Simulation summary

| Compound | Space group | System | experiment | Method | Remark | Theoretical smallest direct gap [eV] |
|---|---|---|---|---|---|---|
| CaMgCd₂Cl₈ | P2/m | - | - | PBEsol+D3(BJ) | - | 3.668 |
| NaLiCu₂Se₂ | Immm | - | - | PBE0 | - | 2.587 |
| Al₂SeS | P-6m2 | - | - | PBE+D3(BJ) | - | 2.329 |
| Ge₃Si₃N₈ | C2 | (010)-plane biaxial strain: +2.25% | - | DFT (LDA) | - | 2.443 |
| LiGaO₂ | P4/mmm | uniaxial strain ∥ [001]: +1.6%, transverse dimensions constant | unstrained LiGaO2 (orthorhombic, Pna21): band gap = 5.6 eV | HSE06@PBE | - | 2.951 |
| ZrSiC2 | P63mc | - | - | TPSS | - | 0.868 |
| Ag2TaNbO6 | R3 | +3% biaxial strain in the (0001) plane, other dimensions held | - | DFT-HSE06 | - | 3.753 |
| Sc₂AlN₃ | I4/mmm | (110)-plane biaxial strain: +2.4% | - | GW (G0W0 from PBE) | - | 1.542 |
| AsSbSTe₂ | - | sheet | - | HSE06+D3(BJ) | doubtful: the k-points may have missed a band edge, or a crossing of bands | 1.524 |
| MgZn₃O₄ | Amm2 | - | MgZn3O4 (alloy, P63mc): band gap = 3.83 eV (film, optical absorption) | GLLB-SC | - | 3.143 |
| AgAlO₂ | P6₃/mmc | +4.5% equibiaxial strain in (0001), other strain components zero | - | DFT-PBEsol | - | 2.511 |
| Hf₃ZrO₈ | P-42m | (001)-plane biaxial strain: -0.5% | - | PBE0@PBE | - | 7.249 |